Computed values

Sn₅Ge₄Pb [R3m] by PBEsol → formation energy from the elements 0.1 eV per atom
Cs2PbSnCl6 [P4/m], -2% uniaxial strain along [110] by PBE → volume per atom 36 A^3/atom
Fe2CoMn [P4/mmm] by LDA (remark: doubtful: it includes the strain energy of another functional's geometry) → formation energy from the elements 0.0 eV per atom
B1 LaSe, at 3 gigapascals by PBE → near-Fermi-level density of states (DOS, window half-width ≈ 0.2 eV) 0.603 states/eV per atom, mean Fermi velocity ⟨v_F⟩ 6.771 10⁵ m/s
ScTlTe2 [I4/mcm] by PBE → computed E_g (direct) 1.181 eV
Sr₂Mn₂GeO₇ [P-42₁m] by PBE+U → magnetic moment per atom 0.7 Bohr magnetons per atom
PbHfO3 [Pm-3m], on the lattice of PbTiO3 by LAK → computed energy gap 3.2 eV; vs measured: unstrained PbHfO3 (perovskite, Pbam): band gap = 3.4 eV (optical measurement)
AuAlTe₂ [P3m1] by BLYP → volume per atom 35 A^3/atom
GaN, (0001) in-plane biaxial strain of +1.5% by GFN1-xTB (tight binding) → strain-induced change in total energy 3.800 meV atom⁻¹, mean in-plane normal stress in the tension-positive convention 3.055 GPa
InGa₂As₂Sb [P3m1] by PBE+D3(BJ) → bulk modulus K 53 GPa
Ba₃Ti₂SnO₉ [Cmmm], applied [010]–[100] shear of +1.12% by PBE → strain-induced change in total energy 0.464 meV atom⁻¹, shearing stress 0.979 GPa
In₄Sb₃P [P-43m] by PBE → formation energy from the elements -0.1 eV per atom
K₂NaCl₃ [P-3m1], P-3m1-type order, 17% pairs of dissimilar atoms by PBEsol (remark: doubtful: it includes the strain energy of another functional's geometry) → formation energy from the elements -1.9 eV per atom
CuGaCl₄ [Cmmm], at 6 gigapascals by PBEsol+D3 (remark: doubtful) → hole effective mass (harmonic mean over directions) 1.835 m_e
ReMoTe4, sheet by r2SCAN → work function 4.5 eV
SiGe [Cm], at 1 gigapascals by MACE-MPA-0 (machine-learned potential) → volume per atom 21 A^3/atom